At the B3PW91 level, KI (space group Fm-3m) shows a calculated smallest valence-to-conduction band gap at the same k-point of 5.326 eV. Experimentally, KI (Fm-3m) has a band gap of 6.0 eV (rocksalt).

At the LDA level, the Rh-Cu-Al compound RhCu3Al8 (space group C2) (biaxially strained by -1.2% in the (001) plane) shows a DOS within ~0.4 eV of EF of 0.356 states/eV per atom, an E(ε) − E(0) of 2.061 meV per atom and a mean in-plane stress σ∥ (positive = tensile) of -1.468 GPa.

At the PBE0@PBE level, Zn3CdSe3Te (space group Pmm2) (shear strain of +5.4% between the [010] and [100] directions) shows a calculated smallest valence-to-conduction band gap at the same k-point of 2.254 eV.

According to LDA, L10 FeNi (space group P4/mmm) ([001] axis strained uniaxially by +1%) has a magnetic moment per atom of 1.44 μB per atom. In the lab, unstrained Fe0.5Ni0.5 (alloy, Fm-3m) shows a saturation moment per atom of 1.69 μB (experimental value quoted from Swartzendruber et al.).

According to GW (G₀W₀@PBE), AlBN2 (space group Cm) (-1.6% biaxial strain in the (100) plane) has a calculated smallest valence-to-conduction band gap at the same k-point of 5.198 eV.

According to PBE+D3, Al2AsSb (space group R3m) (biaxially strained by +0.75% in the (0001) plane) has an atomic volume of 26.7 Å3/atom.

At the PBEsol level, Mg3SSeTe (space group P3m1) shows a formation energy of -1.12 eV per atom.

According to PET-OMat-S (machine-learned potential), beta-germanium nitride (space group P63/m) has an atomic volume of 12.7 Å3/atom.

According to PBE+D3, InAlGa2S6 (indium aluminum gallium sulfide) (space group Cm) ([010] axis strained uniaxially by +1.5%) has a calculated bandgap energy of 1.48 eV.

According to PBEsol, HfWTi2O8 (space group Pmmm) has a magnetic moment per atom of 0.08 μB per atom.

According to WC, YGaN2 (space group R-3m) has a calculated smallest valence-to-conduction band gap at the same k-point of 1.901 eV.

At the LDA level, manganese aluminum (space group P4/mmm) shows a magnetic moment per atom of 1.07 μB per atom.

At the PBEsol level, BaCaNb2O6 (space group P4/mmm) (+2.25% uniaxial strain along [100], other dimensions held) shows a DOS within ~0.2 eV of EF of 0.248 states/eV per atom, an E(ε) − E(0) of 6.386 meV per atom and a σ_uniaxial (tensile > 0) of 6.795 GPa.

According to rSCAN, a two-dimensional (2D) nanosheet of indium monoselenide (in-plane strain: +4.8%, biaxial) has an EA of 5.08 eV.

According to r2SCAN, Bi2RuFeO6 (space group R3) (-0.8% uniaxial strain along [0001]) has a magnetic moment per atom of 0.60 μB per atom.

At the PBEsol level, GdTaO4 (space group P2/c) (+1% biaxial strain in the (001) plane) shows a largest atomic spin magnetic moment of 6.785 μB, an E(ε) − E(0) of 1.762 meV per atom and a mean in-plane stress σ∥ (positive = tensile) of 2.553 GPa.